Computed values

According to revTPSS, RuSn2 [I4/mcm] (-0.8% biaxial strain in the (100) plane) has a mean density of states in a window of roughly ±0.2 eV centred on E$_F$ of 0.644 states/eV per atom.

According to PBEsol, AlPtRuMg [F-43m] has a mean density of states in a window of roughly ±0.2 eV centred on E$_F$ of 0.323 states/eV per atom, a ⟨v$_F$⟩ of 7.609 10⁵ m/s, a polycrystalline shear modulus in the Voigt-Reuss-Hill approximation of 101.1 GPa, an aggregate Young's modulus Y (VRH) of 255.2 GPa, an elastic modulus C$_{11}$ of 298.4 GPa and an elastic modulus C$_{12}$ of 119.2 GPa.

At the r2SCAN+SOC level, VIr3 [Pm-3m] shows a mean density of states in a window of roughly ±0.2 eV centred on E$_F$ of 0.497 states/eV per atom.

According to PBEsol+SOC, Cu$_3$Ti$_2$Hf [P-3m1] has a mean density of states in a window of roughly ±0.2 eV centred on E$_F$ of 0.901 states/eV per atom, a maximum local spin moment of 0.711 μ_B and a largest single-atom μ$_{orb}$ (magnitude) of 0.017 μ_B.

According to HSE06, IrCo$_2$Si$_3$ [P4/mmm] (keeping the Ru$_2$IrSi$_3$ lattice) has a mean density of states in a window of roughly ±0.2 eV centred on E$_F$ of 0.240 states/eV per atom, a spin polarisation of the electronic states near the Fermi level of 53.64 % and a maximum local spin moment of 1.357 μ_B.

According to r2SCAN, Mo$_2$WTa$_3$ [P4/mmm] has a mean density of states in a window of roughly ±0.2 eV centred on E$_F$ of 0.716 states/eV per atom.

According to rVV10, WNbSe$_2$Te$_2$ [P3m1] has a mean density of states in a window of roughly ±0.2 eV centred on E$_F$ of 0.576 states/eV per atom, a polycrystalline shear modulus in the Voigt-Reuss-Hill approximation of 25.39 GPa, an aggregate Young's modulus Y (VRH) of 63.88 GPa, an elastic modulus C$_{11}$ of 125.0 GPa, an elastic modulus C$_{12}$ of 35.34 GPa and an elastic modulus C$_{13}$ of 14.49 GPa.

At the SCAN+rVV10 level, In$_3$HfN$_4$ [Pm-3m] ((110) biaxial strain, ε$_∥$ = +1.6%, ε$_⊥$ = 0) shows a mean density of states in a window of roughly ±0.2 eV centred on E$_F$ of 0.266 states/eV per atom, an E$_{strain}$ of 6.094 meV per atom and a mean in-plane stress (negative in compression) of 5.952 GPa.

At the WC level, AgSr$_4$ [Pm-3m] (remark: doubtful) shows a mean density of states in a window of roughly ±0.2 eV centred on E$_F$ of 0.599 states/eV per atom.

At the r2SCAN+SOC level, GaPtLi [P6$_3$/mmc] (keeping the ZrPtGa lattice) shows a mean density of states in a window of roughly ±0.2 eV centred on E$_F$ of 0.341 states/eV per atom.

At the HSEsol level, InAu$_2$CaS$_4$ [I-42m] shows a mean density of states in a window of roughly ±0.2 eV centred on E$_F$ of 0.121 states/eV per atom.

According to r2SCAN, CuIr$_2$Ta [I4/mmm] ((001) biaxial strain, ε$_∥$ = +1.6%, ε$_⊥$ = 0) has a mean density of states in a window of roughly ±0.2 eV centred on E$_F$ of 0.469 states/eV per atom, a ⟨v$_F$⟩ of 5.678 10⁵ m/s, an E$_{strain}$ of 12.69 meV per atom and a mean in-plane stress (negative in compression) of 8.500 GPa.

At the r2SCAN level, GaZn$_2$Zr [I4/mmm] (keeping the ZrAu$_2$Ga lattice) shows a mean density of states in a window of roughly ±0.2 eV centred on E$_F$ of 0.516 states/eV per atom, a ⟨v$_F$⟩ of 5.335 10⁵ m/s, an unscreened plasma energy averaged over polarisation directions of 5.085 eV, an intraband plasma frequency ω$_p$ (E ∥ ab) of 4.788 eV, an intraband plasma energy for polarisation parallel to the c axis of 5.633 eV and a ⟨ρλ⟩ (orientational average) of 11.55 10⁻¹⁶ Ω m².

According to r2SCAN, trigonal YbMn2Sb2 [P-3m1] has a mean density of states in a window of roughly ±0.2 eV centred on E$_F$ of 1.355 states/eV per atom and a maximum local spin moment of 4.205 μ_B. Measurements on YbMn2Sb2 (P-3m1) find an ordered moment of 3.6 μB (trigonal CaAl2Si2-type, for Mn, neutron diffraction).

According to PBEsol, SnGe$_2$C [R3m] (P = 2 GPa) has a mean density of states in a window of roughly ±0.2 eV centred on E$_F$ of 0.080 states/eV per atom.

At the r2SCAN+D3(BJ)-ATM+SOC level, Heusler InCu$_2$Sc [Fm-3m] ((001) biaxial strain, ε$_∥$ = +2%, ε$_⊥$ = 0) shows a mean density of states in a window of roughly ±0.2 eV centred on E$_F$ of 0.357 states/eV per atom, a ⟨v$_F$⟩ of 6.156 10⁵ m/s, an E$_{strain}$ of 9.255 meV per atom and a mean in-plane stress (negative in compression) of 4.436 GPa.

According to PBEsol, AlB2-type magnesium diboride (under +4.5% shear between [1-100] and [11-20]) has a mean density of states in a window of roughly ±0.2 eV centred on E$_F$ of 0.230 states/eV per atom, a ⟨v$_F$⟩ of 8.478 10⁵ m/s, an E$_{strain}$ of 10.77 meV per atom and a shear stress of 7.982 GPa.

According to optB88-vdW, CoNiO$_2$ [R-3m] has a mean density of states in a window of roughly ±0.2 eV centred on E$_F$ of 0.412 states/eV per atom and a ⟨v$_F$⟩ of 2.365 10⁵ m/s.

According to r2SCAN, Pt$_3$Cu [Pmmm] has a mean density of states in a window of roughly ±0.2 eV centred on E$_F$ of 1.273 states/eV per atom, a ⟨v$_F$⟩ of 2.858 10⁵ m/s, a polycrystalline shear modulus in the Voigt-Reuss-Hill approximation of 58.64 GPa, an aggregate Young's modulus Y (VRH) of 162.8 GPa, a polycrystalline Poisson's ratio ν (Hill average) of 0.388 and a longitudinal acoustic velocity (polycrystalline average) of 4.156 km/s.

According to r2SCAN+D3(BJ)-ATM, Zn$_3$PdRh$_2$ [P4/mmm] has a mean density of states in a window of roughly ±0.2 eV centred on E$_F$ of 0.362 states/eV per atom.

According to LDA, PtWS$_3$Se [P3m1] has a mean density of states in a window of roughly ±0.2 eV centred on E$_F$ of 0.159 states/eV per atom.

At the r2SCAN level, PdSe [P42/mmc] (at 3 GPa) shows a mean density of states in a window of roughly ±0.2 eV centred on E$_F$ of 0.263 states/eV per atom and a ⟨v$_F$⟩ of 2.538 10⁵ m/s.

According to TM, α-Ti [P63/mmc] (+0.5% uniaxial strain along [11-20]) has a mean density of states in a window of roughly ±0.2 eV centred on E$_F$ of 1.033 states/eV per atom, a ⟨v$_F$⟩ of 2.868 10⁵ m/s, an E$_{strain}$ of 0.057 meV per atom and a tension-positive uniaxial stress of 0.772 GPa.

At the r2SCAN level, L12 CdPt$_3$ (+0.8% biaxial strain parallel to (001)) shows a mean density of states in a window of roughly ±0.2 eV centred on E$_F$ of 0.888 states/eV per atom, a ⟨v$_F$⟩ of 4.475 10⁵ m/s, an E$_{strain}$ of 1.148 meV per atom and a mean in-plane stress (negative in compression) of 1.359 GPa.